First-principles data

BaCuBi (space group P63/mmc)
functional: DFT (r2SCAN)
remark: without dispersion, so weakly bound layers or chains may lie too far apart
lattice parameter a: 4.718 Å
unit-cell edge length c: 9.618 Å
observed: a = 4.726, c = 9.438 Å (diffraction)

indium-doped ZrO2 in the polar Pca2_1 phase, In on 6.25% of cation sites with compensating V_O on 1.56% of O sites, (111) film at 0% biaxial strain, one quasi-random Zr30In2O63 cell
functional: HSE06 on r²SCAN+rVV10 geometries
remark: not checked against measurements
theoretical E_g (counting any defect levels): 5.0 eV

bare Mo(110) slab, tricarbonyl(cycloheptatriene)molybdenum adsorbed on a full inhibitor layer of butanethiol (bound by BuSH → C4H9S* + ½ H2; 5.9 per nm²), less one molecule per cell,, 1.54 nm² cell
functional: transition-state theory on optB88-vdW//r²SCAN+rVV10
remark: not checked against measurements; with estimated vibrations
Arrhenius activation energy for molecular desorption (250 °C): 0.79 eV
log10 k_des (k_des in s⁻¹) for desorption of the intact molecule at 150 °C: 8.5
log10 k_des (k_des in s⁻¹) for desorption of the intact molecule at 250 °C: 10.3
log10 k_des (k_des in s⁻¹) for desorption of the intact molecule at 350 °C: 11.5

model structure 3 for the SiO2-on-Si(001) system, O atom (bonded to 2 Si at 1.63 to 1.64 Å with an angle of 131°; 3.5 Å from the defect's centre; 1.7 Å into the Si from the interface) at a Si dangling bond (backed by three Si, a model of the Pb1 centre) (charge -1; 0.7 Å into the Si from the interface) in a stack
functional: PBEsol ΔSCF on HSE06 geometries
remark: atoms' shifts narrowly missed their lab check; one small model of the interface
O 1s core-level shift (CLS) referenced to the same atom in the defect-free cell: -0.60 eV
initial-state term of ΔE_B(O 1s) relative to the same atom in the defect-free model: -0.49 eV
final-state contribution to the O 1s core-level shift relative to the same atom without the defect: -0.11 eV

CsCl-type MgHg, r2SCAN structure
functional: HSE06 + Boltzmann transport with a constant relaxation time
remark: the same calculation in r2SCAN missed its lab check on Hall coefficients for a constant mean free path; the mean Hall coefficient's sign depends on the scattering that is assumed
weak-field ordinary Hall coefficient at 295 K: 0.027 ×10⁻¹⁰ m³/C

the gas-phase dissociative electron attachment e⁻ + c-C3F6O → C3F5O⁻ (SMILES FC(F)(F)[C]1OC1(F)F) + F, parent molecule: hexafluoropropylene oxide
functional: r²SCAN-D4//ωB97X-D3(BJ)
remark: not checked against measurements
reaction threshold energy from thermochemistry at 0 K: 2.48 eV

Mo3Al (space group Pm-3n, No. 223), random vacancies on the Al sublattice, 3.1 per 100 lattice sites, or 12% of the Al sites
functional: DFT-PBEsol
D_calc: 8.86 g/cm^3
ΔV/V_0 vs. the defect-free crystal with equal site count (uncertainty ≥ 0.5 percentage points): -1.3 %

interstitial O in a-InGaZnO4 cooled at a rate of 3 K ps⁻¹, at a site where it rests at charge 0 as a peroxide ion, with O bonded to Zn at 1.97 Å, Ga at 2.11 Å, In at 2.29 Å, and O bonded to Zn at 2.08 Å, Zn at 2.14 Å
functional: HISS
remark: a learned potential made the glass; not checked against measurements, and a related check on crystals missed; one site in one model; includes a lasting rearrangement of the glass
transition level ε(0/−2) measured down from the CBM: 1.53 eV
transition level ε(0/−2) measured from the VBM: 1.96 eV